{"compound": "K2NaNbSe4", "space_group": "I-42m", "system": "(001) surface, 10.9 Å film", "method": "HSE", "ionization potential [eV]": 5.8}
{"compound": "Ru4CoNi3Al8", "space_group": "I4/mmm", "method": "GGA-PBEsol", "density of states within about 0.4 eV of the Fermi level [states/eV per atom]": 0.254, "energy of mixing from RuCoAl2 and RuNiAl2 in the P4/mmm structure [meV/atom]": -9.944}
{"compound": "tetragonal ordered Zr0.8Ti0.2N", "space_group": "I4/m, tetragonal", "system": "(110) facet, film 20.1 angstroms in thickness", "method": "r²SCAN", "density of states within about 0.2 eV of the Fermi level [states/eV per atom]": 0.413}
{"compound": "wolframite-type NiMoO4", "space_group": "P2/c", "observed": "band gap 1.7 eV (polycrystal, 295 K, optical reflectance edge); NiMoO4 (C2/m): ordered moment 1.62 μB (for Ni, 1.5 K, neutron powder diffraction)", "method": "r²SCAN0", "remark": "not the ground state", "theoretical widest gap near the Fermi level [eV]": 4.024, "theoretical gap between filled and empty levels [eV]": 4.024, "largest spin moment on one atom [μB]": 1.772}